{"formula": "Hg2AuSbF6", "sg": "P312", "xc": "r2SCAN+rVV10", "average volume per atom [Å³/atom]": 15.4}
{"formula": "In5N3", "sg": "P3m1", "xc": "r2SCAN+rVV10", "average volume per atom [Å³/atom]": 18.3}
{"formula": "AsBeScSe", "sg": "P3m1", "xc": "r2SCAN", "average volume per atom [Å³/atom]": 19.2}
{"formula": "CsLuMo2O8", "sg": "P-3m1", "xc": "r2SCAN", "average volume per atom [Å³/atom]": 20.9}
{"formula": "Li4MoO5", "sg": "P-1", "xc": "r2SCAN+rVV10", "average volume per atom [Å³/atom]": 8.7, "experiment": "volume 8.91 Å³/atom (diffraction)"}
{"formula": "AsNa", "sg": "P212121", "xc": "r2SCAN+rVV10", "average volume per atom [Å³/atom]": 23.6}
{"formula": "Ba2ClSb", "sg": "R-3m", "xc": "r2SCAN+rVV10", "average volume per atom [Å³/atom]": 38.9}
{"formula": "AcNaO6Ti2", "sg": "Amm2", "xc": "rev-vdW-DF2", "average volume per atom [Å³/atom]": 12.0}